Calculated properties

Crystal  Symmetry  Case  expt.  Theory  Remark  Theoretical energy gap [eV]
Y2CoAl3  Cm  -  -  HSE06  -  0.00
RbLiTeBr<sub>6</sub>  P312  at the lattice parameters of RbLiTeCl<sub>6</sub>  -  HISS  -  3.46
NbNiGe  I4/mmm  -  -  LAK  -  0.00
Ti<sub>3</sub>MoGe<sub>2</sub>  P-3m1  -  -  HISS  -  0.00
RbLiCaSe2  I-4m2  -  -  HSE06  -  3.45
CaLa<sub>2</sub>SnO<sub>6</sub>  R3  -  -  WC  -  3.85
beta-aluminium titanate  -  -  -  rev-vdW-DF2  -  3.00
InAlPAs  P3m1  at 1 GPa  -  HSE06  -  2.12
BaAgP  I41md  -  -  HISS+SOC  -  1.12
CaCuMnGe<sub>2</sub>  I-4m2  -  -  HSE06  -  0.00
Ca<sub>6</sub>MgCd<sub>3</sub>In<sub>2</sub>  I4mm  at the lattice parameters of Ca<sub>6</sub>MgCd<sub>3</sub>Al<sub>2</sub>  -  HSE06  -  0.00
AgGa<sub>5</sub>Te<sub>8</sub>  P-42m  -  -  PBEsol+D3(BJ)  -  0.21
Y<sub>2</sub>ScInN<sub>4</sub>  R3m  -  -  vdW-DF3-opt1  -  0.81
Rb<sub>3</sub>AuI<sub>2</sub>  Immm  -  -  HSE06  -  3.88
In<sub>2</sub>Ga<sub>2</sub>AsP<sub>2</sub>Sb  P2  at 1.5 GPa  -  HSE06  -  0.69
RbGeH3  R3m  on the lattice of CsGeH3  -  PBEsol  -  1.76
V<sub>4</sub>WRu  Cmmm  -  -  r²SCAN  -  0.00
chalcopyrite silver aluminum diselenide  I-42d  -  band gap 2.7 eV (powder, diffuse reflectance)  DD-r2SCANH  -  2.61
LiO8  C2  -1.6% biaxial strain in the (001) plane  -  AM05  -  0.00
Hf<sub>3</sub>ZrSe<sub>8</sub>  P2/m  -  -  r2SCAN+rVV10  -  0.32
SnHfGe<sub>2</sub>  P3m1  -  -  HSE06  -  0.29
Sc4P3Se  I4/mmm  -  -  HSE06  -  0.00
In4PbGe3Te4  Cm  -  -  r2SCAN+rVV10  -  0.00
Na2TeO4  I4/mmm  -  -  LDA  -  1.26
Hf<sub>4</sub>N  Pm-3m  -2.25% [001] uniaxial strain, lateral dimensions fixed  -  HSE03  -  0.00
Er2Ni2Al  Immm  -  -  WC  -  0.00
rocksalt sodium bromide  Fm-3m  at 6 GPa  NaBr (NaCl structure, Fm-3m) at ambient pressure: band gap 7.5 eV (approximate value)  HSE06@PBE  -  6.02
PbSn<sub>2</sub>ZnTe<sub>4</sub>  C2/m  at the lattice parameters of CdSn<sub>2</sub>ZnTe<sub>4</sub>  -  r2SCAN+SOC  -  0.00
MgHg<sub>2</sub>Se<sub>3</sub>  Cmc2<sub>1</sub>  -  -  evGW@r2SCAN  -  1.11
Se  C2/m  at 2 GPa  Se (P3121) at ambient pressure: band gap 1.85 eV (300 K)  HSE06+D3(BJ)  doubtful: the gap is so narrow that the bands may be crossed or inverted  0.12
Sc3In2N5  R-3m  -  -  BEEF-vdW  -  1.27
HfNi<sub>2</sub>Si<sub>2</sub>  I4/mmm  -  -  LDA (VWN)  -  0.00